Computed values

| crystal | symmetry | case | method | remark | result | measured |
|---|---|---|---|---|---|---|
| ErAgIn | P-62m | - | DFT-PBEsol | doubtful: the differences between the cells may be largely numerical noise or rounding | cell length a 7.295 Å; c 4.511 Å | - |
| ThS (thorium monosulfide) | Fm-3m | - | MACE-MPA-0 (machine-learned potential) | - | atomic volume 23.4 Å³ per atom | volume = 22.93 Å³/atom (diffraction) |
| MgSiO3 (magnesium metasilicate) | P21/c | +2% equibiaxial strain in (100) | DFT-r2SCAN | - | hole conductivity effective mass (directional harmonic mean) 5.800 mₑ; strain energy Es 4.537 meV/atom; direction-averaged in-plane stress σip (positive for tension) 3.210 GPa | - |
| Cr2Se3 (dichromium triselenide) | P-31c | +2% equibiaxial strain in (0001) | PET-OMat-S (machine-learned potential) | - | atomic volume 21.1 Å³ per atom | unstrained Cr2Se3 (R-3): volume = 19.49 Å³/atom (diffraction) |